{"formula": "BiScSb2Se6", "case": "neutral antimony vacancy defect (Vac_Sb) (6-fold site) in a sheet, 20-atom cell", "xc": "DFT-r2SCAN", "theoretical largest gap near EF [eV]": 1.034, "theoretical energy of the lowest unoccupied state relative to the highest occupied state [eV]": 0.000}
{"formula": "ordered In0.6Al0.4Sb", "sg": "I-4m2, tetragonal", "xc": "DFT-HSE06", "theoretical largest gap near EF [eV]": 0.919, "theoretical energy of the lowest unoccupied state relative to the highest occupied state [eV]": 0.919}
{"formula": "beta-SrGeP2O8", "case": "tin replacing phosphorus (Sn_P), 1 in 8", "xc": "DFT-HSE06", "theoretical largest gap near EF [eV]": 3.195, "theoretical energy of the lowest unoccupied state relative to the highest occupied state [eV]": 2.275, "total magnetization of the cell [Bohr magnetons]": 1, "max. atomic spin moment ms [Bohr magnetons]": 0.814}
{"formula": "CdZn4Se2Te3", "sg": "Cm", "xc": "DFT-HSE06", "theoretical largest gap near EF [eV]": 1.879, "theoretical energy of the lowest unoccupied state relative to the highest occupied state [eV]": 1.879}
{"formula": "CsRb2BiF6", "sg": "R3", "xc": "DFT-HSE06", "theoretical largest gap near EF [eV]": 6.257, "theoretical energy of the lowest unoccupied state relative to the highest occupied state [eV]": 6.257}
{"formula": "Al3GaAsSb3", "sg": "Amm2, orthorhombic", "xc": "DFT-HSE06", "theoretical largest gap near EF [eV]": 0.523, "theoretical energy of the lowest unoccupied state relative to the highest occupied state [eV]": 0.523}
{"formula": "WO3", "sg": "Pm-3m", "xc": "HISS", "theoretical largest gap near EF [eV]": 2.336, "theoretical energy of the lowest unoccupied state relative to the highest occupied state [eV]": 2.336, "experiment": "WO3 (P21/c): band gap = 2.7 eV"}
{"formula": "FrPbF3", "sg": "R3c", "xc": "DFT-r2SCAN", "theoretical largest gap near EF [eV]": 3.654, "theoretical energy of the lowest unoccupied state relative to the highest occupied state [eV]": 3.654}
{"formula": "barium vanadium oxide Ba3V4O13", "sg": "C2/c, monoclinic", "xc": "DSH", "theoretical largest gap near EF [eV]": 6.710, "theoretical energy of the lowest unoccupied state relative to the highest occupied state [eV]": 6.710}
{"formula": "chalcopyrite ZnSnAs2", "sg": "I-42d", "case": "Ta substituting for Sn, 1 in 8", "xc": "DFT-HSE06", "remark": "doubtful", "theoretical largest gap near EF [eV]": 0.339, "experiment": "undoped ZnSnAs2 (I-42d): band gap = 0.73 eV"}
{"formula": "indium aluminum arsenide In2AlAs3", "sg": "P63mc, hexagonal", "case": "neutral arsenic-on-indium antisite (As_In) (site 2 of 2), 36-atom cell", "xc": "DFT-HSE06", "theoretical largest gap near EF [eV]": 0.698, "theoretical energy of the lowest unoccupied state relative to the highest occupied state [eV]": 0.698}
{"formula": "Sr2CrNbO6", "sg": "C2/m", "case": "F substituting for O (5-fold site), 1 in 18", "xc": "DD-RSH-CAM", "remark": "not the ground state", "theoretical largest gap near EF [eV]": 4.056, "theoretical energy of the lowest unoccupied state relative to the highest occupied state [eV]": 0.000, "total magnetization of the cell [Bohr magnetons]": 8, "max. atomic spin moment ms [Bohr magnetons]": 2.584, "experiment": "undoped Sr2CrNbO6 (Fm-3m): band gap = 2.36 eV (diffuse reflectance)"}
{"formula": "tetragonal zircon BVO", "case": "titanium replacing vanadium (Ti_V), 1 in 6", "xc": "DFT-HSE06", "theoretical largest gap near EF [eV]": 3.210, "theoretical energy of the lowest unoccupied state relative to the highest occupied state [eV]": 0.000}
{"formula": "ZnO2", "sg": "Pa-3", "case": "Fe substituting for Zn, 25% Fe", "xc": "DFT-HSE06", "theoretical largest gap near EF [eV]": 0.581, "theoretical energy of the lowest unoccupied state relative to the highest occupied state [eV]": 0.581, "total magnetization of the cell [Bohr magnetons]": 0.000, "max. atomic spin moment ms [Bohr magnetons]": 2.760, "experiment": "ZnO2 (Pa-3): band gap = 4.6 eV (nanostructure, optical absorption)"}
{"formula": "alpha-NiMoO4", "sg": "C2/m", "case": "Cd substituting for Ni (site 1 of 2), 1 in 4", "xc": "DD-RSH-CAM", "theoretical largest gap near EF [eV]": 5.053, "theoretical energy of the lowest unoccupied state relative to the highest occupied state [eV]": 5.053, "total magnetization of the cell [Bohr magnetons]": 6, "max. atomic spin moment ms [Bohr magnetons]": 1.838, "experiment": "undoped NiMoO4 (monoclinic alpha-NiMoO4, C2/m): band gap = 2.35 eV (powder, UV-Vis absorption)"}
{"formula": "ordered Si0.5Ge0.5", "sg": "R3m, rhombohedral", "case": "neutral silicon-on-germanium antisite (Si_Ge) (site 4 of 8), 48-atom cell", "xc": "DFT-HSE06", "theoretical largest gap near EF [eV]": 0.993, "theoretical energy of the lowest unoccupied state relative to the highest occupied state [eV]": 0.993, "experiment": "Si0.5Ge0.5 (alloy, amorphous): optical gap = 1.45 eV (film, hydrogenated a-Si,Ge:H, about 50 at.% Ge, glow discharge, Tauc plot)"}
{"formula": "SnNaF2Cl", "sg": "P21/m, monoclinic", "xc": "DFT-r2SCAN", "theoretical largest gap near EF [eV]": 3.893, "theoretical energy of the lowest unoccupied state relative to the highest occupied state [eV]": 3.893}
{"formula": "fergusonite lutetium tantalate", "sg": "C2/c, monoclinic", "xc": "DD-RSH-CAM", "theoretical largest gap near EF [eV]": 6.703, "theoretical energy of the lowest unoccupied state relative to the highest occupied state [eV]": 6.703}
{"formula": "lanthanum silver tin sulfide La3AgSnS7", "sg": "P63, hexagonal", "case": "chlorine replacing sulfur (Cl_S) (site 2 of 3), 1 in 14", "xc": "GW (G0W0@r2SCAN)", "remark": "doubtful", "theoretical largest gap near EF [eV]": 1.233}
{"formula": "MgMoO4", "sg": "Cmcm", "case": "neutral Mg vacancy, 36-atom cell", "xc": "r2SCAN+rVV10", "theoretical largest gap near EF [eV]": 3.094, "theoretical energy of the lowest unoccupied state relative to the highest occupied state [eV]": 0.965, "experiment": "undoped MgMoO4 (C2/m): band gap = 4.97 eV (single crystal, optical absorption edge)"}
{"formula": "beryllium lanthanum chromium sulfide BeLa3CrS7", "sg": "P63, hexagonal", "xc": "DFT-HSE06", "remark": "not the ground state", "theoretical largest gap near EF [eV]": 2.058, "theoretical energy of the lowest unoccupied state relative to the highest occupied state [eV]": 2.058, "max. atomic spin moment ms [Bohr magnetons]": 2.950}
{"formula": "rhombohedral indium monoselenide", "xc": "HSE06+D3(BJ)", "theoretical largest gap near EF [eV]": 1.196, "theoretical energy of the lowest unoccupied state relative to the highest occupied state [eV]": 1.196, "experiment": "band gap = 1.26 eV (300 K, Photoluminescence)"}
{"formula": "Pt2Ti2GeSi", "sg": "Pm, monoclinic", "case": "arsenic replacing silicon (As_Si) (site 3 of 4), 1 in 8", "xc": "rev-vdW-DF2", "theoretical largest gap near EF [eV]": 0.948, "theoretical energy of the lowest unoccupied state relative to the highest occupied state [eV]": 0.000}
{"formula": "chalcopyrite CuBS2", "case": "nickel replacing copper (Ni_Cu), 1 in 8", "xc": "TM", "remark": "doubtful", "theoretical largest gap near EF [eV]": 0.858, "experiment": "CuBS2 (I-42d): optical gap = 3.61 eV (at an unstated temperature, by diffuse reflectance, on a powder)"}